Computed values

Ag1 Ca1 Sn3 (I4mm, No. 107), on the lattice of BaAgSn3 by DFT-PBEsol (remark: without LO-TO splitting) -> highest zone-center phonon 171 cm⁻¹
Cu2 Ga1 Ir1 (P4/mmm, No. 123) by DFT-HSE06 (remark: without LO-TO splitting) -> highest zone-center phonon 231 cm⁻¹
beta-SeO2, -1.6% biaxial strain in the (001) plane by HSE06+D3(BJ) (remark: without LO-TO splitting) -> highest zone-center phonon 961 cm⁻¹
Ge1 Si1 (Imm2, No. 44), -0.8% biaxial strain in the (001) plane by PET-OMat-S (machine-learned potential) (remark: without LO-TO splitting) -> highest zone-center phonon 446 cm⁻¹; vs experiment: Si0.5Ge0.5 (diamond-type random alloy, Fd-3m): highest zone-centre phonon = 490 cm⁻¹ (film, 300 K, Raman scattering)
RaAgSF (P4/nmm) by DFT-PBEsol (remark: without LO-TO splitting) -> highest zone-center phonon 278 cm⁻¹
K2 Rb1 S6 Sc3 (Cm, No. 8) by PET-MAD-S 1.6+D3(BJ) (machine-learned potential) (remark: without LO-TO splitting) -> highest zone-center phonon 345 cm⁻¹
MoAlN2 (P3m1) by PET-MAD-S 1.6 (machine-learned potential) (remark: without LO-TO splitting) -> highest zone-center phonon 822 cm⁻¹
Zr2Se (P63/mmc) by CHGNet 0.3.0 (machine-learned potential) (remark: without LO-TO splitting) -> highest zone-center phonon 210 cm⁻¹
W2N (P63/mmc), +1.6% biaxial strain in the (0001) plane by WC (remark: without LO-TO splitting) -> highest zone-center phonon 556 cm⁻¹
Br1 Ca1 I2 K1 (P1, No. 1), +3% biaxial strain in the (001) plane, other dimensions held by DFT-PBEsol (remark: without LO-TO splitting) -> highest zone-center phonon 187 cm⁻¹
LaCuAl2Ga (I4mm), -1.5% biaxial strain in the (001) plane by DFT-r2SCAN (remark: without LO-TO splitting) -> highest zone-center phonon 295 cm⁻¹
CdHgSeTe (P3m1) by Stillinger-Weber (force field) (remark: without LO-TO splitting) -> highest zone-center phonon 239 cm⁻¹